We ran SevenNet-0 (machine-learned potential) on ordered Sr0.5Ca0.5Zn2Al2N4 in P1 and found that its volume is 12.1 Å³ per atom.
We ran PET-OMat-S (machine-learned potential) on GaY4Mg3 in P4/mmm (ε_biax = +3% in the (001) plane) and found that its volume is 26.8 Å³ per atom.
When 3R-MoSSe in R3m is calculated with optB88-vdW, the volume is 19.9 Å³ per atom.
When RhCoNb6 in Pm-3 is calculated with r2SCAN meta-GGA, the volume is 16.6 Å³ per atom.
We ran HSE12s on Ni7PtPdFe3 in Pmmm (remark: doubtful: the cell isn't fully relaxed) and found that its volume is 13.1 Å³ per atom.
We ran GGA-PBEsol on Hf2Te in C2/m (ε_biax = +2% in the (001) plane) and found that its volume is 23.7 Å³ per atom.
We ran GGA-PBEsol on CaTiF6 in Fm-3m (-1% biaxial strain in the (001) plane) and found that its volume is 17.1 Å³ per atom. In the lab, unstrained CaTiF6 (R-3m) shows a volume of 16.99 Å³/atom (diffraction).
When IrFeCaGe2 in F222 (F222-type ordering) is calculated with GGA-PBEsol (remark: doubtful: it relaxed to a cell whose proportions differ from the given one's by over 8%), the volume is 16.8 Å³ per atom.